Calculated properties

orthorhombic ISSb in Pnma, relaxed from Pnma by PET-OMAD-S+D3(BJ) (machine-learned potential) → ΔHf -0.60 eV/atom; vs experiment: ISSb (phase not stated): formation enthalpy -25.4 kcal/mol (vapour pressure measurement)
orthorhombic Na2O2Pt in Immm by DFT-LDA → min. optical phonon freq. at Γ (imag. as negative) 139.3 cm^-1
tetragonal CdCu2O4Sn in P4mm by vdW-DF-C09 (remark: doubtful) → magnetic moment 0.00 μB/atom
tetragonal AuInO in P4/mmm by DFT (PBE) → ΔHf 0.05 eV/atom
orthorhombic BaO6SrZr2 in Amm2 by GW (G0W0@PBE) → calculated VBM–CBM gap 4.76 eV
trigonal HgSeTeZn in P3m1 by DFT (PBE) → volume 30.0 Å³ per atom
cubic Ir3Pb in Pm-3m by MS2 (remark: doubtful) → mean Fermi velocity ⟨vF⟩ 2.258 10⁵ m/s
rocksalt InN by DFT (r2SCAN) → volume 12.7 Å³ per atom; vs experiment: InN (P63mc): volume 15.39 Å³/atom (diffraction)
orthorhombic O4SiTi in Cmmm by GW (G0W0@PBE) → calculated minimum vertical band gap 2.816 eV
MgZnO2 in R-3m by DFT (r2SCAN) → static dielectric constant 15.8
orthorhombic CoGeNiSi in Pmn21 by DFT-LDA → ΔHf -0.51 eV/atom
B2 MoW in Pm-3m by DFT (PBE) (remark: doubtful) → energy relative to the Cmmm phase -12.74 meV/atom
KNbO3 in C2/m by DFT (PBEsol) → energy relative to the R3m phase 89.87 meV/atom
monoclinic S4Se2Sn3 in C2/m, C2/m-ordered, unlike-pair fraction 44% by SevenNet-0 (machine-learned potential) (remark: doubtful: it includes the strain energy of another functional's geometry) → total energy with respect to the C2/m configuration with 39% unlike-atom pairs 1.049 meV/atom
trigonal Bi2Pb3 in P-3m1 by DFT (PBE) → min. optical phonon freq. at Γ (imag. as negative) 33.79 cm^-1
trigonal Hf2N6NbZr3 in P3m1 by SCAN → volume 11.5 Å³ per atom
Pd3NiGe2Si2 in Pm by MACE-MPA-0 (machine-learned potential) → min. optical phonon freq. at Γ (imag. as negative) 85.95 cm^-1
tetragonal Si11Sn in P-4m2 by hybrid DFT (HSE06) → calculated minimum vertical band gap 0.890 eV
monoclinic GeO4Zr in Pc, in the unit cell of HfZrO4 by PBE+U → electron band mass 0.95 m_e
tetragonal Cd2SeTe in P-4m2, biaxially strained by -1.5% in the (001) plane by bond-order (force field) → strain-induced change in total energy 2.118 meV/atom, average in-plane stress (tensile positive) -0.783 GPa
GaAl2As2Sb in Imm2 by DFT (PBEsol) → bulk modulus 65 GPa
monoclinic MoTe2 by PBE+D3(BJ) → volume 24.2 Å³ per atom; vs experiment: MoTe2 (P63/mmc): volume 24.96 Å³/atom (diffraction)
Hg2SSe in P3m1, +1% uniaxial strain along [0001] by rev-vdW-DF2 → strain-induced change in total energy 0.463 meV/atom, tension-positive uniaxial stress 0.531 GPa
trigonal Al4In4N12ScY3 in P3m1 by DFT (PBEsol) → ΔHf -0.87 eV/atom
orthorhombic HfO6Pb2Ti in Pmm2, biaxially strained by -0.5% in the (100) plane by SevenNet-0+D3(BJ) (machine-learned potential) → volume 13.5 Å³ per atom
monoclinic Hf3S2Se2Te2 in C2/m by rev-vdW-DF2 → volume 26.6 Å³ per atom
PbCd3Te4 in R3m by SevenNet-0 (machine-learned potential) → volume 38.8 Å³ per atom
tetragonal In in I41/amd by DFT (PBE) → density of states within about 0.2 eV of the Fermi energy 0.551 states/eV per atom, mean Fermi velocity ⟨vF⟩ 12.60 10⁵ m/s
monoclinic Ca3CoO6V in C2/c by PBE+U → unit-cell parameter a 8.836 angstrom, unit-cell edge length b 9.289 angstrom, unit-cell parameter c 6.515 angstrom, conventional unit cell angle β 92.90 °
monoclinic Co2Fe5 in C2/m by DFT (PBEsol) → volumetric mass density 8.572 g/cc, average nearest-neighbor distance 2.419 angstrom, unit-cell parameter a 8.859 angstrom, unit-cell edge length b 2.797 angstrom, unit-cell parameter c 6.273 angstrom, conventional unit cell angle β 98.25 °
tetragonal HfO4Sn in P-421m by DFT (PBE) → volumetric mass density 7.879 g/cc, average nearest-neighbor distance 2.090 angstrom, unit-cell parameter a 4.845 angstrom, unit-cell parameter c 6.485 angstrom, Sn-site bond length averaged over the 6 nearest neighbours 2.100 angstrom
monoclinic Ge3N8Si3 in Pm, biaxially strained by -1.5% in the (100) plane by DFT (PBE) → volume 11.4 Å³ per atom